First-principles data

| crystal | space group | system | method | remark | result | experimental value |
|---|---|---|---|---|---|---|
| HfSnS$_3$Se | Cm | two-dimensional crystal, number of layers: 1 | PBE+D3(BJ) | - | formation energy from the elements -0.92 eV atom⁻¹ | - |
| GaAlO$_3$ | R3c | - | DFT (PBE) | doubtful: it includes the strain energy of another functional's geometry | formation energy from the elements -2.38 eV atom⁻¹ | - |
| (100) HfWTe$_8$ surface | P422 | 19.8 Å slab | SevenNet-0 (machine-learned potential) | - | surface energy -0.02 J m⁻² | - |
| low cristobalite (silicon dioxide) | - | (001) surface plane, 5.3 Å slab | DFT (PBE) | - | average nearest-neighbor distance 1.577 Å; film thickness t from the outermost nuclear positions 4.369 Å; shortest interatomic distance 1.528 Å | - |
| TaAs2 | C2/m | (100) surface, 8.1 Å film | DFT (PBEsol) | - | surface energy 1.69 J m⁻² | - |
| CaMg$_4$Hf | P$\bar{6}$m2 | Y$_\text{Ca}$, 25% Y doping | TPSS | - | DOS within ~0.4 eV of E$_F$ 1.000 states/eV per atom | - |
| (100) orthorhombic MnCoSi surface | Pnma | 8.6 Å slab | DFT (PBE) | - | surface energy 2.16 J m⁻² | - |
| (010) brannerite-type cadmium metavanadate surface | C2/m | 5.3 Å slab | PET-OMat-S (machine-learned potential) | - | surface energy 0.55 J m⁻² | - |
| face-centered cubic copper | - | - | DFT (r2SCAN) | - | DOS within ~0.2 eV of E$_F$ 0.291 states/eV per atom; avg. Fermi velocity v$_F$ 11.39 10⁵ m/s | - |
| (11$\bar{2}$0) α-lithium aluminum oxide surface | - | 5.7 Å slab | DFT (PBE) | - | ionization energy 5.99 eV | - |
| Sn$_2$PbSiGe$_4$ | Pm | Bi$_\text{Sn}$ (next to 4 Ge), 25% Bi doping | BLYP | - | DOS within ~0.4 eV of E$_F$ 0.280 states/eV per atom | - |
| WCr$_2$Si$_6$ | C222 | - | SevenNet-0 (machine-learned potential) | - | average volume per atom 12.6 Å3/atom | - |
| 1T-vanadium ditelluride | P$\bar{3}$m1 | - | DFT (LDA) | - | magnetic moment 0.21 Bohr magnetons per atom | - |
| PbSiGe2 | R3m | (11-20) surface, 8.3 Å film | DFT (PBE) | doubtful | DOS within ~0.2 eV of E$_F$ 0.216 states/eV per atom | - |
| GeSb$_2$SeTe$_3$ | - | neutral Se$_\text{Sb}$ (site 1 of 2) in a sheet, 28-atom supercell | DFT (PBE) | doubtful: the moment doesn't fit the electron count, so bands are partly filled on this k-mesh | total magnetization of the cell 0.555 Bohr magnetons; maximum local spin moment 0.051 Bohr magnetons | - |
| (110) Ru$_2$PtNi surface | Pmmm | 8.7 Å slab | optB86b-vdW | - | computed energy gap 0.00 eV | - |
| 1T-tin(IV) sulfide | - | two-dimensional crystal, number of layers: 2 | r2SCAN+D3(BJ) | - | hole conductivity effective mass (directional harmonic mean) 0.453 mₑ | - |
| (11$\bar{2}$0) CuPt-ordered Ga$_2$PAs surface | - | 7.8 Å slab | PBE0@PBE | - | computed energy gap 2.39 eV | bulk Ga2PAs (alloy, F-43m): band gap = 2.0 eV (300 K) |
| Nb2MoCN2(11-20) surface | P-6m2 | 8.9 Å thin film | MACE-MPA-0 (machine-learned potential) | - | surface energy 2.15 J m⁻² | - |
| (110) zinc-blende aluminum antimonide surface | - | 4.4 Å slab | HSE06@PBE | - | computed minimum direct energy gap 2.185 eV | bulk AlSb (F-43m): smallest direct gap = 2.22 eV |
| InBi (indium bismuthide) | P4/nmm | (100) surface plane, 12.2 Å slab | DFT (LDA) | - | surface energy 0.59 J m⁻² | - |
| Na$_3$AlP$_2$ | C2/c | Si$_\text{P}$, substitution level 1/8 | r2SCAN+rVV10 | - | total magnetization of the cell 1 Bohr magnetons; maximum local spin moment 0.193 Bohr magnetons | - |
| Pt2B | P63/mmc | (10-10) surface, 7.6 Å film | DFT (PBE) | - | DOS within ~0.2 eV of E$_F$ 0.436 states/eV per atom | - |
| Ir$_4$Pd$_2$ZnCuB$_4$ | P1 | - | DFT (LDA) | - | DOS within ~0.4 eV of E$_F$ 0.330 states/eV per atom | - |
| Ga$_2$NP | P$\bar{4}$m2 | S$_\text{N}$, substitution level 1/8 | DFT (LDA) | - | unit-cell edge length a 3.551 Å; unit-cell edge length c 4.935 Å; ⟨d⟩ from the doped site to its 4 NNs 2.421 Å; ΔV$_{atom}$/V$_{atom}$ 3.742 % | - |
| (11$\bar{2}$0) Cd$_3$ZnSe$_4$ surface | P3m1 | 4.2 Å slab | DFT (PBEsol) | - | surface energy 0.26 J m⁻² | - |
| InGa$_3$Te$_2$Se$_2$ | P3m1 | neutral Ga$_\text{Te}$ (site 1 of 2), 32-atom supercell | PBE+D3(BJ) | doubtful: the moment doesn't fit the electron count, so bands are partly filled on this k-mesh | total magnetization of the cell 0.556 Bohr magnetons; maximum local spin moment 0.067 Bohr magnetons | - |
| CdZn$_3$O$_4$ | P3m1 | neutral Li$_\text{i}$, 32-atom supercell | DFT (PBEsol) | - | largest displacement magnitude among host-lattice atoms 0.143 Å | - |
| TaCu | R-3m | (10-10) surface, 4.8 Å film | DFT (PBEsol) | - | workfunction 4.32 eV | - |
| (100) MoMn surface | Cmmm | 10.9 Å slab | DFT (PBE) | - | DOS within ~0.2 eV of E$_F$ 0.898 states/eV per atom; DOS spin polarization near E$_F$ 13.90 %; maximum local spin moment 3.510 Bohr magnetons | - |
| Ru$_5$Rh$_2$ | C2/m | - | DFT (PBEsol) | - | average volume per atom 13.4 Å3/atom | - |
| InAlN$_2$ | P3m1 | neutral V$_\text{Al}$ (site 1 of 2), 32-atom supercell | r2SCAN0 | - | computed HOMO-LUMO gap 1.494 eV; total magnetization of the cell 2.999 Bohr magnetons; maximum local spin moment 0.593 Bohr magnetons | - |